* HgMg5Se2Te4 (space group P3m1): PBEsol formation energy -0.8 eV/atom
* Zr2TiC3 (space group P-3m1): optB88-vdW (remark: doubtful: it includes the strain energy of another functional's geometry) formation energy -1.0 eV/atom
* MoTiS4 (space group P-3m1): PET-MAD-S 1.6 (machine-learned potential) (remark: doubtful: it includes the strain energy of another functional's geometry) formation energy -1.2 eV/atom
* ordered In0.5Sc0.5N (space group P3m1): PET-OMAD-S (machine-learned potential) formation energy -0.9 eV/atom
* Pb2HfTiO6 (space group P4mm): PBEsol formation energy -2.5 eV/atom
* GeTiO4 (space group I41md): PBEsol (remark: doubtful: it includes the strain energy of another functional's geometry) formation energy -2.4 eV/atom
* Ru3Pt2Ni3 (space group P4mm): PBE (remark: doubtful: it includes the strain energy of another functional's geometry) formation energy 0.0 eV/atom
* NiCu (space group Cmmm): LDA (remark: doubtful: it includes the strain energy of another functional's geometry) formation energy 0.1 eV/atom
* rutile-type zirconium(IV) oxide: r²SCAN formation energy -3.7 eV/atom [observed: ZrO2 (α, monoclinic, P21/c): formation enthalpy -263.04 kcal/mol (single crystal, 298.15 K)]
* ordered Hf0.5Zr0.5N (space group P-6m2): rSCAN (remark: doubtful: it includes the strain energy of another functional's geometry) formation energy -2.0 eV/atom
* Ga2AlP3 (space group P3m1): PBEsol formation energy -0.5 eV/atom
* FeSbI (space group Pmn21): r²SCAN formation energy 0.2 eV/atom
* Co4Ag (space group C2): PET-OMat-S (machine-learned potential) formation energy 0.2 eV/atom
* ordered Ge1.5Si1.5N4 (space group P3): optB88-vdW (remark: doubtful: it includes the strain energy of another functional's geometry) formation energy -0.7 eV/atom
* CuAlSb4O12 (space group P2/m): PBE formation energy -1.3 eV/atom
* PbCP2H5I3 (space group Amm2): r²SCAN formation energy -0.1 eV/atom
* CaNi5 (space group P6/mmm): SevenNet-l3i5 (machine-learned potential) formation energy -0.1 eV/atom
* NbW2C3 (space group P63/mmc): r²SCAN formation energy -0.1 eV/atom
* MgCu2S2Se (space group P3m1): SevenNet-0 (machine-learned potential) formation energy -0.5 eV/atom
* cubic barium zirconium oxide: MACE-MPA-0 (machine-learned potential) formation energy -3.4 eV/atom [observed: formation enthalpy -423.2 kcal/mol (298 K)]
* AgAlTi2O6 (space group P4/mmm): PBE formation energy -2.0 eV/atom
* 4H-stannic sulfide (space group P63mc): PBE+D3(BJ) formation energy -0.5 eV/atom [observed: SnS2 (P-3m1): formation enthalpy -150 kJ/mol (298 K, thermochemical tables)]
* ordered InP0.375As0.625 (space group Pm): rSCAN (remark: doubtful: it includes the strain energy of another functional's geometry) formation energy -0.4 eV/atom
* Bi5SbSe6 (space group P3m1): LDA (remark: doubtful: it includes the strain energy of another functional's geometry) formation energy -0.3 eV/atom
* Cd2HgSe3 (space group I-4m2): PBE formation energy -0.5 eV/atom
* InAl2P2As (space group P3m1): PW91 formation energy -0.5 eV/atom
* CuAu-ordered AgInSe2 (space group P-4m2): optB88-vdW formation energy -0.4 eV/atom [observed: AgInSe2 (I-42d): formation enthalpy -241.8 kJ/mol]
* moissanite-6H (carborundum): PBEsol formation energy -0.3 eV/atom [observed: formation enthalpy -65.2 kJ/mol (6H, 298 K)]
* CuTe (space group Fm-3m): r2SCAN+D3(BJ) formation energy 0.0 eV/atom [observed: CuTe (Pmmn): formation enthalpy -23.6 kJ/mol (powder, 298 K, emf)]
* LiMgIn2 (space group F-43m): LDA (remark: doubtful: it includes the strain energy of another functional's geometry) formation energy -0.1 eV/atom
* Hg3Se2 (space group P-421m): AM05 (remark: doubtful: it includes the strain energy of another functional's geometry) formation energy 0.0 eV/atom
* NaMn2InTe4 (space group I-42m): optB88-vdW formation energy -0.3 eV/atom